Simulation summary

Ti5Mo2C3N4 (space group Imm2); PBEsol; ΔHf: -1.21 eV atom⁻¹
GeSi3 (space group R3m), under biaxial strain of +2% in the (0001) plane, other dimensions fixed; LDA; ΔE vs. the undeformed cell: 11.21 meV per atom; average in-plane stress (σxx + σyy)/2 (tensile > 0): 4.285 GPa
zirconium vanadium oxide ZrV3O8 (space group P-4m2); PET-OMat-S (machine-learned potential); average volume per atom: 12.3 A^3/atom
Pt3Fe2Ni (space group Pmm2), on the lattice of Mn3Fe2Ni; PBE; net spin moment: 0.76 μB per atom
AuAg2CuIn intermetallic (space group R3m), under 2 GPa pressure; r2SCAN; volumetric strain: -1.886 %
InGaPAs (space group Cm), +1.5% biaxial strain in the (001) plane; PBE; longest In–X distance (X = first-shell neighbor): 2.684 Å; lattice strain Δd/d0 of the (001) planes: -1.131 %
In2Ga2PSbAs2 (space group C2), under 6 GPa pressure; PBE; theoretical direct gap Eg,dir: 0.341 eV
NbTiN2 (space group C2); PBEsol; average distance from the Nb site to its 6 nearest neighbors: 2.179 Å
PbZnTe2 (space group R3m); HSE03; theoretical direct gap Eg,dir: 1.742 eV
tungsten vanadium oxide WVO4 (space group I-4m2), under 5 GPa pressure; PBEsol; length of lattice vector a: 3.848 Å; c-axis length: 8.067 Å; density: 8.309 g/cm^3; average nearest-neighbor distance: 1.924 Å; average distance from the V site to its 6 nearest neighbors: 1.959 Å
lithium manganese cobalt oxide LiMn4Co3O12 (space group Im-3); PBE+U; length of lattice vector a: 7.338 Å
Li2HfO3 (lithium metahafnate) (space group C2/m), under biaxial strain of +3% in the (001) plane, other dimensions fixed; LDA; lowest q = 0 optical phonon frequency ν_opt (minus sign if imaginary): 172.0 1/cm; average high-frequency dielectric constant: 3.773; orientationally averaged refractive index in the long-wavelength limit: 1.942
Zr3S2Se4 (space group P-3m1); PBE+D3(BJ); density: 5.136 g/cm^3; average nearest-neighbor distance: 2.627 Å; length of lattice vector a: 3.703 Å; c-axis length: 17.80 Å; average distance from the Zr site to its 6 nearest neighbors: 2.643 Å
lacunar spinel Mo4AlS8 (space group F-43m); PBEsol; highest spin magnetic moment among all atomic sites: 0.099 Bohr magnetons
CdZnO2 (space group R3m), -0.5% biaxial strain in the (0001) plane; PBEsol; ΔE vs. the undeformed cell: 0.393 meV per atom; average in-plane stress (σxx + σyy)/2 (tensile > 0): -0.789 GPa
LaYO3 (lanthanum yttriate) (space group P3m1), uniaxially strained by +1% along [11-20]; PBEsol; static dielectric constant: 21.8 [observed: LaYO3 (Pnma): static permittivity 29 (film, La2O3 and Y2O3 combined 1:1)]
NiSnO3 (nickel(II) stannate) (space group R-3); PBE; electron band mass: 0.24 m_e
Rb2PbO3 (space group Cmc21); PBE; density: 5.518 g/cm^3; average nearest-neighbor distance: 2.374 Å; length of lattice vector a: 11.17 Å; cell length b: 7.470 Å; c-axis length: 6.149 Å; average distance from the Rb site to its 6 nearest neighbors: 3.014 Å [observed: a = 10.84, b = 7.49, c = 6.01 Å (on the paper's own axes); Rb2PbO3 (Pnma): density 5.84 g/cm³ (single crystal, X-ray density, X-ray diffraction)]
rubidium silver oxide RbAgO (space group I4/mmm), biaxially strained by -0.5% in the (001) plane; PBE; average volume per atom: 25.6 A^3/atom [observed: unstrained RbAgO (I4/mmm): volume 23.74 Å³/atom (diffraction)]
VW3 (space group Cmmm); PET-OMat-S (machine-learned potential); Voigt–Reuss–Hill shear modulus: 110.4 GPa; Young's modulus E in the Hill approximation: 290.9 GPa; ν_VRH: 0.317; polycrystalline P-wave velocity: 5.058 km/s; polycrystalline shear wave velocity: 2.618 km/s; Debye characteristic temperature from elastic data: 349.8 K
La2Mn2O3Se2 (space group I4/mmm), spins ferromagnetic; PBEsol; density of states within about 0.2 eV of the Fermi energy: 0.404 states/eV per atom; spin polarization around the Fermi energy: -25.36 %; highest spin magnetic moment among all atomic sites: 3.537 Bohr magnetons [observed: La2Mn2O3Se2 (tetragonal layered, I4/mmm): ordered moment 4.5 μB (for Mn, neutron powder diffraction)]
BiAs (space group R3m); LDA; average volume per atom: 26.6 A^3/atom
cerium magnesium bismuth antimonide CeMgBiSb (space group P4/nmm); PET-OMat-S (machine-learned potential) (remark: without LO-TO splitting); top zone-centre optical mode: 227 1/cm
barium strontium chromium oxide BaSrCr2O6 (space group Fm-3m), biaxially strained by +2% in the (001) plane; PBEsol; average volume per atom: 11.6 A^3/atom